Sc2Pt2Se7 in Fd-3m by PET-OMat-S (machine-learned potential) -> formation enthalpy -0.9 eV/atom
monoclinic Ga$_{2}$PAs in P2$_{1}$/m, (010) face, 17.6 Å film by hybrid DFT (HSE06) -> mean nearest-neighbor separation 2.344 Å, slab thickness between the outermost nuclei 16.29 Å, minimum interatomic distance 2.281 Å
monoclinic AlSc$_{6}$N$_{7}$ in C2/m, (001) face, 13.8 Å film by HSEsol -> calculated lowest direct bandgap 1.606 eV
A15 Nb$_{3}$Si, Cd incorporated on the Nb sublattice, 1 in 24 by BEEF-vdW (remark: doubtful: it includes the strain energy of another functional's geometry) -> substitution energy 1.3 eV
orthorhombic Al$_{3}$Ga$_{4}$P$_{7}$ in Imm2, Pb incorporated on the Ga sublattice (site 2 of 2), 1 in 8 by DFT (PBEsol) -> substitution energy 2.2 eV
tetragonal SnCoCu$_{2}$Se$_{4}$ in I$\bar{4}$2m, vanadium incorporated on the Sn sublattice, 1 in 4 by DFT-LDA (remark: doubtful: the moment doesn't fit the electron count, so bands are partly filled on this k-mesh) -> calculated highest occupied to lowest unoccupied eigenvalue gap 0.000 eV
triclinic BaSiTe$_{3}$ in P$\bar{1}$, (010) face, 7.7 Å film by DFT (r2SCAN) -> calculated lowest direct bandgap 1.567 eV
tetragonal In$_{2}$Ba$_{3}$O$_{6}$ in I4/mmm by DFT (PBEsol) -> volume 17 Å^3/atom; vs experimental value: volume 17.33 Å³/atom (diffraction)
IrNiGe2Si2 in R-3m, Bi substituting for Ge, 1 in 8 by DFT (r2SCAN) -> average DOS within approximately ±0.4 eV of the Fermi level 0.279 states/eV per atom
alpha-As$_{2}$Se$_{3}$, S incorporated on the Se sublattice (site 1 of 3), 1 in 24 by HSE06+D3(BJ) -> substitution energy -0.3 eV
tetragonal CuCsF$_{3}$ in I4/mcm, (100) face, 6.5 Å film by PET-MAD-S 1.6 (machine-learned potential) -> surface energy 0.3 J/m²
orthorhombic perovskite NbSrO$_{3}$, (001) face, 8.5 Å film by DFT (PBEsol) -> workfunction 2.9 eV
hexagonal NaRb$_{2}$P in P6$_{3}$/mmc, (10$\bar{1}$0) face, 4.6 Å film by sX-LDA (remark: doubtful: it includes the strain energy of another functional's geometry) -> surface energy 0.2 J/m²
tetragonal IrRuSrSi$_{2}$ in I$\bar{4}$m2, Ag incorporated on the Ru sublattice, 1 in 5 by hybrid DFT (HSE06) -> average DOS within approximately ±0.4 eV of the Fermi level 0.266 states/eV per atom
rhombohedral Zn$_{6}$AgAu$_{8}$ in R$\bar{3}$, (10$\bar{1}$1) face, 11.9 Å film by DFT (PBEsol) (remark: doubtful: the cells may differ in a second way, such as a distortion that only some of them made, so their differences needn't come from the stated change) -> workfunction 4.5 eV
rhombohedral Bi$_{2}$FeMgO$_{6}$ in R3, Ca incorporated on the Mg sublattice, 1 in 4 by r2SCAN+rVV10 -> average DOS within approximately ±0.4 eV of the Fermi level 0.113 states/eV per atom, spin polarization around the Fermi energy 91.65 %, total magnetic moment per cell 16 μB, maximum local spin moment 3.455 μB
orthorhombic ZnCdMg$_{2}$Te$_{4}$ in Pmm2, neutral Te-site vacancy (next to 2 Cd and 2 Mg), 32-atom cell by PBE0+SOC -> calculated widest gap in the density of states around E$_{F}$ 2.880 eV, calculated highest occupied to lowest unoccupied eigenvalue gap 2.880 eV
TaNb5As2P4 in P1, Ti substituting for Ta, 1 in 4 by TM (remark: doubtful: it includes the strain energy of another functional's geometry) -> substitution energy -0.2 eV
tetragonal ThAsS in P4/nmm, (100) face, 4.0 Å film by MACE-MPA-0 (machine-learned potential) -> surface energy 0.7 J/m²
orthorhombic Al$_{2}$Ga$_{8}$Zn in Cmmm, Pb incorporated on the Al sublattice, 1 in 6 by BEEF-vdW (remark: doubtful: the cells may differ in a second way, such as a distortion that only some of them made, so their differences needn't come from the stated change) -> average DOS within approximately ±0.4 eV of the Fermi level 0.364 states/eV per atom
MgSn2 in R32, In substituting for Mg, 1 in 8 by MACE-MPA-0 (machine-learned potential) -> substitution energy 0.2 eV
hexagonal RhV$_{3}$Nb$_{2}$ in P6$_{3}$/mmc, Zr incorporated on the Nb sublattice, 1 in 12 by BEEF-vdW -> average DOS within approximately ±0.4 eV of the Fermi level 1.119 states/eV per atom
rhombohedral InScS$_{2}$ in R$\bar{3}$m by TASK -> direction-averaged hole mass m$_{h}$ (harmonic mean) 0.324 m0
monoclinic Al$_{4}$CuCo$_{3}$ in P2/m, (110) face, 11.5 Å film by DFT (r2SCAN) -> mean nearest-neighbor separation 2.388 Å, slab thickness between the outermost nuclei 10.69 Å, minimum interatomic distance 2.267 Å
trigonal VNb$_{2}$CN$_{2}$ in P3m1, neutral N self-interstitial, 48-atom cell by r2SCAN+rVV10 -> average DOS within approximately ±0.4 eV of the Fermi level 0.394 states/eV per atom
orthorhombic Al$_{3}$FeSi$_{2}$ in Pbcn, Ge incorporated on the Al sublattice (10-fold site), 1 in 12 by DFT (r2SCAN) (remark: doubtful) -> average DOS within approximately ±0.4 eV of the Fermi level 0.244 states/eV per atom
monoclinic Rh$_{4}$Co$_{4}$W in Cm by DFT-LDA -> average DOS within approximately ±0.4 eV of the Fermi level 1.403 states/eV per atom, spin polarization around the Fermi energy -26.53 %, maximum local spin moment 1.304 μB
monoclinic Hg$_{2}$MgTe$_{3}$ in Cc, (010) face, 6.9 Å film by DFT (r2SCAN) -> calculated bandgap 1.5 eV
orthorhombic ScLa$_{2}$ in Immm by DFT (PBEsol) -> volume 30 Å^3/atom
tetragonal MoW$_{4}$Ta$_{3}$ in P4/mmm by DFT (r2SCAN) -> lattice constant a 3.206 Å, c 12.85 Å
orthorhombic Zn$_{2}$CaSrO$_{4}$ in Pmn2$_{1}$ by DFT (r2SCAN) -> average nearest-neighbor distance around Ca (CN = 7) 2.481 Å
orthorhombic SnAu$_{2}$BaSe$_{4}$ in I222 by DFT (r2SCAN) -> volume 30 Å^3/atom